Calculated properties

[DFT (PBEsol)] ordered GaP0.2As0.8 [R3m]: unit-cell parameter a = 3.972 Å, lattice parameter c = 48.65 Å, crystallographic density Dx = 5.092 g/cm3, avg. NN distance rNN = 2.420 Å, minimum distance between any two atoms = 2.358 Å
[DFT (LDA)] BRe2 [I4/mcm]: unit-cell parameter a = 5.473 Å, lattice parameter c = 4.547 Å
[DFT (r2SCAN)] La2O9SiTi2 [C2/m]: unit-cell parameter a = 17.04 Å, lattice parameter b = 5.754 Å, lattice parameter c = 7.644 Å, conventional unit-cell parameter β = 111.2 °; vs lab value: a = 17.029, b = 5.742, c = 7.631 Å (diffraction structure determination, on the paper's own axes)
[PBE+D3(BJ)] W2Mo2SSe7 [Cm]: unit-cell parameter a = 26.02 Å, lattice parameter b = 3.261 Å, lattice parameter c = 5.647 Å, conventional unit-cell parameter β = 102.5 °
[DFT (PBE)] RhCoPtAl3 [P4mm]: unit-cell parameter a = 2.998 Å, lattice parameter c = 8.907 Å
[DFT (PBEsol)] AlAs, (110)-cut slab, about 8 Å thick: unit-cell parameter a = 4.020 Å, lattice parameter b = 5.685 Å, avg. NN distance rNN = 2.439 Å, thickness d from the bottommost to the topmost atom = 6.525 Å
[DFT (PBEsol)] Ge2SSe3 [C2], Ga substituting for Ge (next to 2 S and 2 Se), 1 in 12: unit-cell parameter a = 7.972 Å, lattice parameter b = 9.655 Å, lattice parameter c = 7.944 Å, average nearest-neighbor distance at the 4-coordinate dopant site = 2.364 Å, lattice volume change on a per-atom basis = -1.971 %
[DFT (PBEsol)] Ca2H4Ni [Cmmm], lithium dopant on a calcium site, 1 in 8: unit-cell parameter a = 6.795 Å, lattice parameter b = 6.979 Å, lattice parameter c = 6.896 Å, average nearest-neighbor distance at the 8-coordinate dopant site = 2.439 Å, lattice volume change on a per-atom basis = -2.172 %
[DFT (r2SCAN)] ordered Ta0.8Nb0.2C [C2/m]: unit-cell parameter a = 10.49 Å, lattice parameter b = 3.161 Å, lattice parameter c = 7.746 Å
[DFT (r2SCAN)] As4LiNaSn4 [P-1]: unit-cell parameter a = 3.968 Å, lattice parameter b = 7.026 Å, lattice parameter c = 9.211 Å
[PBE+D3(BJ)] ordered MoSe1.5Te0.5 [P3m1], under -1.5% of biaxial strain in the (0001) plane: unit-cell parameter a = 3.281 Å, lattice parameter c = 13.04 Å
[DFT (PBEsol)] AuO2, (001)-cut slab, about 7 Å thick: unit-cell parameter a = 4.157 Å, avg. NN distance rNN = 2.087 Å, thickness d from the bottommost to the topmost atom = 5.728 Å
[DFT (PBE)] Ga2InN3 [P6_3mc]: unit-cell parameter a = 3.336 Å, lattice parameter c = 16.41 Å
[DFT (r2SCAN)] LaSSbZn [P4/nmm], strontium dopant on a lanthanum site, 1 in 8: unit-cell parameter a = 4.667 Å, lattice parameter c = 9.494 Å, average nearest-neighbor distance at the 4-coordinate dopant site = 2.887 Å, lattice volume change on a per-atom basis = 0.898 %
[DFT (PBE)] CoGeIrSi [P2_1]: unit-cell parameter a = 4.705 Å, lattice parameter b = 4.646 Å, lattice parameter c = 4.780 Å, crystallographic density Dx = 11.19 g/cm3, avg. NN distance rNN = 2.390 Å, conventional unit-cell parameter β = 90.83 °
[DFT (PBEsol)] CoNiPd [P3m1]: unit-cell parameter a = 2.592 Å, lattice parameter c = 6.198 Å, crystallographic density Dx = 10.31 g/cm3, avg. NN distance rNN = 2.471 Å, minimum distance between any two atoms = 2.410 Å
[DFT (PBE)] ordered PtGe0.5Si0.5 [P2_1/m]: unit-cell parameter a = 5.733 Å, lattice parameter b = 3.669 Å, lattice parameter c = 6.127 Å, crystallographic density Dx = 12.65 g/cm3, avg. NN distance rNN = 2.458 Å, conventional unit-cell parameter β = 90.34 °
[DFT (r2SCAN)] C3NbTaV [P3m1]: unit-cell parameter a = 3.106 Å, lattice parameter c = 7.529 Å
[DFT (LDA)] Li2SrGeS4 [I-42m], Ga substituting for Ge, under +0.8% of biaxial strain in the (001) plane, 1 in 4: unit-cell parameter a = 6.505 Å, lattice parameter c = 7.477 Å, average nearest-neighbor distance at the 4-coordinate dopant site = 2.265 Å, lattice volume change on a per-atom basis = -0.476 %
[DFT (PBEsol)] O6Pb2TiZr [P4mm], nitrogen dopant on an oxygen site (next to 1 Ti), 4.17% N: unit-cell parameter a = 5.627 Å, lattice parameter c = 4.274 Å, mean shortest interatomic distance from the doping site = 1.877 Å, lattice volume change on a per-atom basis = -0.014 %
[DFT (PBEsol)] Co2FeSi [Fm-3m]: unit-cell parameter a = 5.566 Å, crystallographic density Dx = 7.774 g/cm3, avg. NN distance rNN = 2.410 Å, minimum distance between any two atoms = 2.410 Å; vs lab value: a = 5.64 Å (Heusler)
[DFT (PBE)] MgNiO2 [R-3m]: unit-cell parameter a = 3.012 Å, lattice parameter c = 14.42 Å
[DFT (PBEsol)] Bi2La [Cmce], zirconium dopant on a lanthanum site, 1 in 8: unit-cell parameter a = 6.516 Å, lattice parameter b = 6.386 Å, lattice parameter c = 18.04 Å, average nearest-neighbor distance at the 9-coordinate dopant site = 3.266 Å, lattice volume change on a per-atom basis = -1.815 %
[DFT (r2SCAN)] ordered W0.125Mo0.875N [Pmm2]: unit-cell parameter a = 2.844 Å, lattice parameter b = 11.41 Å, lattice parameter c = 4.934 Å